formula; space group; functional; V/N [A^3/atom]; experimental value
magnesium metagermanate; R3c; r2SCAN; 9.5; MgGeO3 (C2/c): volume 10.88 Å³/atom (293 K, diffraction)
CsCdZn3Ga3Al2Te3Se9; P1; r²SCAN+rVV10; 27.0; -
K2HfGeO5; P4/nmm; r2SCAN; 15.8; -
YTiSi; P4/nmm; r2SCAN; 20.7; -
NaSr3SnSe3; I-43m; r2SCAN; 30.9; -
BaCaScGaSnO3; P4/nmm; r2SCAN; 18.2; -
TiV2Tc2; R-3m; r2SCAN; 14.1; -
NaGdGe38Se8S32; P-1; r2SCAN; 21.8; -
VMoC2; P6_3/mmc; r2SCAN; 9.9; -
SnB2O4; Ama2; r2SCAN; 9.7; -
KGdHfO4; P-42_1m; r2SCAN; 15.2; -
CsTi9Al2Bi3; P-3m1; r²SCAN+rVV10; 21.7; -
BiFeO3; R-3; r²SCAN+U+rVV10; 14.6; BiFeO3 (R3c): volume 12.40 Å³/atom (10 K, diffraction)
Ag2In8As7Te3; P1; r2SCAN; 29.7; -
Ba3FeW2O12; C2/c; r2SCAN; 16.4; -
TiNbAl; I4mm; PBEsol; 16.5; -
Pd3Pb3Bi4; Cmcm; r2SCAN; 26.6; -
PdTi11O24; C222; r²SCAN+U; 11.5; -
TmMg7B16; P6/mmm; PBEsol; 9.7; -
Ni2Rh3Pt3; Im-3m; r2SCAN; 13.7; -
LiTi3CN3; Pmmm; r2SCAN; 9.5; -
Sr16CuHf15O45F3; R3; r2SCAN; 13.8; -
Mg3Ga6As8; P3m1; r2SCAN; 22.5; -
La9In3C2; P-3m1; r²SCAN+rVV10; 29.5; -
Dy10TiSi9O34; Cm; r2SCAN; 13.3; -
Ca2HgO2(O2); R-3m; r2SCAN; 15.8; -
La3Ir2; R-3m; r2SCAN; 31.7; -
Mg2CdN2; R-3m; r²SCAN+rVV10; 14.6; -
SrCdZn3Se5; P2_13; r²SCAN+rVV10; 24.7; -
GeSiS3; P2_1; r²SCAN+rVV10; 24.2; -
TlCu2Te2; P-3m1; r2SCAN; 25.8; -
SrCaCo2Si2; Pmma; r2SCAN; 21.2; -